* barium platinum hydride (BaPtH6) in R-3m: DFT-HSE06 computed smallest direct gap 3.74 eV
* Rb2CuSb in Cmcm: DFT-HSE06 computed smallest direct gap 1.91 eV
* lanthanum zinc bromide (La3ZnBr3) in Pm-3m: DFT-r2SCAN cell volume per atom 32.9 A^3/atom
* manganese palladium arsenide (MnPdAs) in P4/nmm, transition: Curie: r²SCAN linear response, mean field Curie temperature TC in the mean-field approximation (linear-response method) 727 K
* potassium sodium aluminum hydride (K4Na2Al2H11) in P4mm: GW (G₀W₀@r²SCAN) computed energy band gap 2.14 eV
* lithium scandium silicide (LiScSi) in F-43m: r²SCAN+rVV10 ρ 2.17 g/cc, cohesion energy 3.98 eV atom⁻¹
* KAg3TiS4 in P-43m: DD-r²SCANH with spin-orbit coupling computed energy band gap 3.05 eV
* Ti2NiPt in Pmm2: DFT-r2SCAN (remark: the magnetic order is undecided) magnetization M 0.00 μB/atom
* Na3Cr4O12 in R3: DFT-r2SCAN heat of formation -2.01 eV atom⁻¹
* cesium lanthanum cadmium telluride (CsLaCdTe3) in Cmcm: HSEsol magnetization M 0.00 μB/atom
* CoNiBe4 intermetallic in P4/mmm: DFT-r2SCAN cell volume per atom 8.4 A^3/atom
* FeV2S4 in C2/m: DFT-PBEsol magnetization M 0.00 μB/atom
* chromium iron cobalt silicide (CrFeCoSi) in F-43m: DFT-PBE largest site-resolved magnetic moment 1.54 Bohr magnetons, saturation magnetic polarisation Js 0.79 T, spin polarization ratio at the Fermi energy (absolute value) 100 %, E(lowest non-FM order) − E(FM) 84 meV per magnetic atom [experimental value: CrFeCoSi (alloy, Fm-3m): saturation moment per atom = 0.705 μB (saturation magnetization)]
* CaBePF in P4/nmm: DFT-HSE06 computed energy band gap 2.04 eV
* CdInS2Cl in P3m1: vdW-DF-cx magnetization M 0.00 μB/atom
* YNi4Si2 in I4/mcm: DFT-r2SCAN heat of formation -0.61 eV atom⁻¹
* CoMn2HF5 in P2/m: r²SCAN+U cell volume per atom 12.2 A^3/atom
* Sr2NI in R-3m: DFT-r2SCAN ρ 4.85 g/cc, decomposition energy (negative if stable) -68 meV/atom, cohesion energy 3.71 eV atom⁻¹
* CrNbN2 in P-6m2: DFT-PBE ρ 7.34 g/cc, decomposition energy (negative if stable) 151 meV/atom, cohesion energy 6.09 eV atom⁻¹, N(EF) 0.39 per eV per atom
* V3Fe intermetallic in Pm-3n: DFT-r2SCAN bulk modulus K 188 GPa
* Cr2Si4O11 in P1: r²SCAN+U heat of formation -2.87 eV atom⁻¹
* LaCo2 intermetallic in P6/mmm: DFT-r2SCAN largest site-resolved magnetic moment 1.71 Bohr magnetons, saturation magnetic polarisation Js 0.00 T, spin polarization ratio at the Fermi energy (absolute value) 0.0 %, E(lowest non-FM order) − E(FM) -57.5 meV per magnetic atom
* NbGa4 in P4/nmm: DFT-PBE magnetization M 0.00 μB/atom
* Sm2CoGa3 intermetallic in Pmm2: DFT-r2SCAN ρ 7.71 g/cc, decomposition energy (negative if stable) 110 meV/atom, N(EF) 0.71 per eV per atom